CsRbHOBr (P1), on the lattice of CsRbHOCl | PBEsol | softest optical mode frequency at q = 0 (negative if unstable) 20.37 cm^-1 | mean high-frequency relative permittivity 2.759 | zero-frequency electronic refractive index (directional average) 1.661
La₃YSe₈ (Cm) | PBEsol | directionally averaged hole effective mass (harmonic mean) 0.457 m_0 | Hill shear modulus 17.44 GPa | Young's modulus E in the Hill approximation 47.73 GPa | Γ-point frequency of the computational cell's topmost phonon branch 223.3 cm^-1 | Voigt-Reuss-Hill Poisson ratio ν_VRH 0.369 | polycrystalline longitudinal sound velocity 3.845 km s⁻¹
Ca₂TeCl₂ (P-3m1) | PBEsol | average volume per atom 27.2 Å³/atom
LaAgMg₄In (P4/mmm) | HSE06 | enthalpy of formation -0.25 eV/atom
FeCoSi₂ (P4/mmm) | r2SCAN | average DOS within approximately ±0.2 eV of the Fermi level 0.363 states/eV per atom | Fermi velocity averaged over the Fermi surface 4.117 10⁵ m/s | spin polarisation near the Fermi level 68.25 % | maximum local spin moment 0.707 μ_B
Ba₂CrNbSO₅ (I4mm) | LAK (remark: not the ground state; doubtful: it includes the strain energy of another functional's geometry) | mixing energy relative to Ba₂CrNbO₆ and Ba₂CrNbS₆ in the Fm-3m structure 135.4 meV/atom
ordered Sr₀.₅Ca₁.₅Ga (P4mm) | r2SCAN | enthalpy of formation -0.34 eV/atom
ZnHfN₂ (P3m1) | RPA@r²SCAN | enthalpy of formation -1.10 eV/atom
HfTi2V6Mn3 (Immm), -1.2% biaxial strain in the (001) plane | HISS | computed E_gap 0.00 eV
SiC (C2/m), -3.6% uniaxial strain along [100], other dimensions held | PBEsol | softest optical mode frequency at q = 0 (negative if unstable) 209.0 cm^-1
MgC₂ (P4₂/mnm) | LDA | softest optical mode frequency at q = 0 (negative if unstable) -109.9 cm^-1 | mean high-frequency relative permittivity 4.303 | zero-frequency electronic refractive index (directional average) 2.074 | signed birefringence (n_ε − n_ω) -0.171
rhombohedral BaTiO₃, ε_[1-100] = -2.4%, uniaxial | optB88-vdW | computed E_gap 2.22 eV; vs experiment: BaTiO3 (P4mm): band gap 3.3 eV (n-type)
Ag4Sn2Se3STe2 (P1) | PBEsol | speed of sound (shear waves, polycrystal) 1.473 km s⁻¹ | θ_D from elastic constants 163.0 K
BaZnSi₃ (I-4m2) | LDA | average DOS within approximately ±0.2 eV of the Fermi level 0.358 states/eV per atom
NaTlS (P3m1) | r2SCAN (remark: doubtful) | CBM effective mass 0.25 m_0
MnReRh₄Al₆ (I4/mmm) | r2SCAN | total magnetic moment per atom 0.28 μ_B/atom
β-GaS (P6₃/mmc), P63/mmc symmetry prior to optimization | rev-vdW-DF2 (remark: without LO-TO splitting) | highest Γ-point phonon frequency 352 cm^-1; vs experiment: highest zone-centre phonon 359 cm⁻¹ (layered hexagonal, Raman spectroscopy)
Lu₃O₄Br (P4/mmm) | MACE-MPA-0 (machine-learned potential) (remark: doubtful: the cell is unstable against strain in DFT) | elastic stiffness c11 206.3 GPa | elastic stiffness c12 68.88 GPa | elastic stiffness c13 29.79 GPa | elastic stiffness c33 158.8 GPa | elastic stiffness c44 -28.96 GPa
Y₄AsTe₃ (Cmmm) | PBEsol | average volume per atom 27.1 Å³/atom
Sr2ZnSe2F2 (P-4m2) | PBEsol (remark: doubtful: two programs disagree under PBEsol) | signed birefringence (n_ε − n_ω) -0.259
ordered Mg₀.₅Zn₀.₅S₀.₇₅Se₀.₂₅ (Pm), ε_[010] = -0.8%, uniaxial | PBEsol | ε(0) 8.0
NbTi₃Sb₂P₂ (P3m1), ε_[0001] = +1.5%, uniaxial | PBEsol | average volume per atom 17.7 Å³/atom
NiCu₂Si (I-4m2) | HSE06 | computed E_gap 0.00 eV
LuCo₂BGe (I4mm) | MACE-MPA-0 (machine-learned potential) | elastic stiffness c44 75.46 GPa | Voigt-Reuss-Hill Poisson ratio ν_VRH 0.266 | polycrystalline longitudinal sound velocity 4.639 km s⁻¹ | speed of sound (shear waves, polycrystal) 2.619 km s⁻¹ | θ_D from elastic constants 368.7 K